First-principles data

C40 TaGe2 by mBEEF → V/N 15.5 A^3/atom [experiment: volume = 15.79 Å³/atom (diffraction)]
Bi2YLa (#166) by LDA → V/N 31.9 A^3/atom
Fr2Na3Br5 (C2/m) by PBEsol → V/N 35.1 A^3/atom
Fe10Si (#12) by PBEsol → V/N 10.8 A^3/atom